Simulation summary

Q: What does phonons alone in r²SCAN, at 300 K give for rhombohedral Ca$_{2}$BN$_{2}$ [R$\bar{3}$m] (spin-orbit: if heavy)?
A: The phonon-limited resistivity at 300 K in r2SCAN, with any correction for spin-orbit coupling is 29.60 μΩ cm and the mean free path of electrons at 300 K in r2SCAN, with any correction for spin-orbit coupling is 15.3 nm.

Q: What does r²SCAN give for triclinic MgSc$_{4}$Ti$_{11}$N$_{17}$ [P1]?
A: The net magnetic moment is 0.00 μB per atom.

Q: What does r²SCAN+rVV10 give for tetragonal Ru$_{2}$TiSn [I4/mmm]?
A: The theoretical band gap is 0.44 eV.

Q: What does ensemble Monte Carlo (on r²SCAN's valleys corrected by HSE06) give for trigonal LiInP [P$\bar{3}$m1]?
A: The fall of the electrons' velocity between the field of its maximum and twice that field is 17 %, the maximum drift velocity of electrons is 1.26 10⁷ cm/s, the field at which electrons reach 90% of their maximum velocity is 77 kV/cm, the electron mobility along the field by Monte Carlo is 270 cm²/(V s), the mean energy of electrons at 100 kV/cm is 0.158 eV and the mean velocity of electrons over their first 50 nm at 100 kV/cm is 1.28 10⁷ cm/s.

Q: What does r²SCAN give for cubic RhCu$_{3}$Be$_{4}$ (310) [Im$\bar{3}$m]?
A: The surface energy is 2.19 J/m².

Task: estimate the r²SCAN result for rhombohedral Sr$_{4}$Ta$_{3}$VO$_{12}$ (10$\bar{1}$4) [R$\bar{3}$].
Answer: work function 1.54 eV

Q: What does phonons alone in r²SCAN, at 300 K give for cubic CaAu$_{5}$ [F$\bar{4}$3m]?
A: The mean free path of electrons at 300 K in r2SCAN is 6.9 nm.

Task: estimate the r²SCAN, from the optical spectrum result for trigonal K$_{3}$Ba$_{2}$N [P$\bar{3}$m1].
Answer: plasma energy of the free electrons 3.08 eV

Task: estimate the Boltzmann equation in PET-MAD, on a structure that the potential relaxed and DFT didn't result for orthorhombic CsRb$_{2}$InAs$_{2}$ [Ibam] (temperature: 300).
Answer: mean lattice thermal conductivity at 300 K by the Boltzmann equation in a learned potential 0.36 W/(m K), lattice thermal conductivity in its best direction at 300 K by the Boltzmann equation in a learned potential 0.50 W/(m K), lattice thermal conductivity in its worst direction at 300 K by the Boltzmann equation in a learned potential 0.26 W/(m K), ratio of the best direction's lattice thermal conductivity to the worst's at 300 K by the Boltzmann equation in a learned potential 1.89, mean lattice thermal conductivity with one isotope of each element at 300 K by the Boltzmann equation in a learned potential 0.36 W/(m K) and share of the lattice thermal conductivity that is tunnelling between modes at 300 K by the Boltzmann equation in a learned potential 31.00 %

Task: estimate the r²SCAN+rVV10 result for HfTaWSb [Cmcm].
Answer: volume 19.0 Å³ per atom

Q: What does HSE06 give for monoclinic potassium tetraiodozincate [P2$_{1}$]?
A: The theoretical least direct gap is 4.31 eV.

Q: What does r²SCAN give for orthorhombic Sc$_{2}$GaAl$_{5}$ [Pmmm]?
A: The net magnetic moment is 0.00 μB per atom.

Q: What does r²SCAN+U give for CuAcO2 [R-3m, No. 166]?
A: The bulk modulus is 97 GPa.

Task: estimate the r²SCAN result for monoclinic TeSe$_{2}$ [P2/c].
Answer: density 4.76 g/cm³, energy above competing phases 21 meV/atom and cohesive energy 2.43 eV/atom

Task: estimate the r²SCAN result for orthorhombic AgZn$_{3}$ [Pmmn].
Answer: spin polarisation of the current, negative for the minority spin 0.00 %, lowest plasma frequency of any direction 7.53 eV, highest plasma frequency of any direction 8.74 eV, resistivity times mean free path 10.0 10⁻¹⁶ Ω m², resistivity times mean free path, along the best axis 9.3 10⁻¹⁶ Ω m² and resistivity times mean free path, along the worst axis 11.2 10⁻¹⁶ Ω m²

Task: estimate the Boltzmann equation in PBEsol result for rutile GeO2 [P42/mnm] (temperature: 300, grain: 20).
Answer: mean lattice thermal conductivity at 300 K by the Boltzmann equation in PBEsol 41.09 W/(m K), lattice thermal conductivity in its worst direction at 300 K by the Boltzmann equation in PBEsol 33.99 W/(m K), ratio of the best direction's lattice thermal conductivity to the worst's at 300 K by the Boltzmann equation in PBEsol 1.63, mean width of the phonons, as a share of their frequency, at 300 K by the Boltzmann equation in PBEsol 0.91 %, share of the lattice thermal conductivity that is tunnelling between modes at 300 K by the Boltzmann equation in PBEsol 0.60 % and mean lattice thermal conductivity in grains of 20 nm at 300 K by the Boltzmann equation in PBEsol 13.32 W/(m K)
In experiments on GeO2 (P42/mnm), the thermal conductivity is 52.9 W/(m K) (film, 1100 nm, along c, 300 K, time-domain thermoreflectance).

Q: What does anisotropic Eliashberg theory in r²SCAN give for TaNiPt2 [I4/mmm]?
A: The superconducting temperature by anisotropic Eliashberg theory in r2SCAN is 0.0 K.

Q: What does r²SCAN+rVV10, from the Fermi surface give for PdIn [Pm-3m]?
A: The mean plasma frequency is 8.07 eV.

Task: estimate the r²SCAN+rVV10 result for rhombohedral Pb$_{25}$Mg$_{7}$Se$_{8}$S$_{24}$ [R3m].
Answer: lowest optical vibration at Γ 31 cm⁻¹, highest vibration at Γ, with the longitudinal shift 267 cm⁻¹ and mean frequency of the polar vibrations 81 cm⁻¹

Q: What does r²SCAN give for cubic V$_{6}$RhGa [Pm$\bar{3}$]?
A: The net magnetic moment is 0.00 μB per atom.

Q: What does r²SCAN+U give for orthorhombic NiV$_{2}$O$_{5}$ [Cmcm]?
A: The net magnetic moment is 0.00 μB per atom.

Task: estimate the Boltzmann equation in PET-MAD, on a structure that the potential relaxed and DFT didn't result for monoclinic Al$_{2}$Ti$_{2}$SiO$_{9}$ [Cc] (temperature: 300).
Answer: mean lattice thermal conductivity at 300 K by the Boltzmann equation in a learned potential 6.12 W/(m K), lattice thermal conductivity in its best direction at 300 K by the Boltzmann equation in a learned potential 6.34 W/(m K), lattice thermal conductivity in its worst direction at 300 K by the Boltzmann equation in a learned potential 5.67 W/(m K), ratio of the best direction's lattice thermal conductivity to the worst's at 300 K by the Boltzmann equation in a learned potential 1.12, mean width of the phonons, as a share of their frequency, at 300 K by the Boltzmann equation in a learned potential 1.94 % and share of the lattice thermal conductivity that is tunnelling between modes at 300 K by the Boltzmann equation in a learned potential 16.90 %

Q: What does r²SCAN+rVV10 give for tetragonal Tl$_{2}$PbZrSe$_{4}$ [I$\bar{4}$2m]?
A: The density is 7.11 g/cm³, the energy above competing phases is 118 meV/atom and the cohesive energy is 3.92 eV/atom.

Task: estimate the Boltzmann equation in r²SCAN result for orthorhombic Ge$_{7}$SiO$_{16}$ [Immm] (temperature: 300).
Answer: mean lattice thermal conductivity in r2SCAN at 300 K 32.0 W/(m K), lattice thermal conductivity in its worst direction at 300 K by the Boltzmann equation in r2SCAN 29.32 W/(m K), ratio of the best direction's lattice thermal conductivity to the worst's at 300 K by the Boltzmann equation in r2SCAN 1.23 and mean width of the phonons, as a share of their frequency, at 300 K by the Boltzmann equation in r2SCAN 0.85 %